Simulation summary

formula & space group & system & observed & theory & remark & result \\
\hline
Er2SbO2 & I4/mmm & - & - & SevenNet-l3i5 (machine-learned potential) & - & average volume per atom 19.4 Å^3/atom \\
monoclinic arsenic telluride & - & +1% biaxial strain in the (001) plane & unstrained As2Te3 (alpha, monoclinic, C2/m): highest zone-centre phonon 200 cm⁻¹ (powder, 300 K, Raman spectroscopy) & rVV10 & without LO-TO splitting & maximum zone-center phonon frequency (no LO-TO splitting) 180 cm-1 \\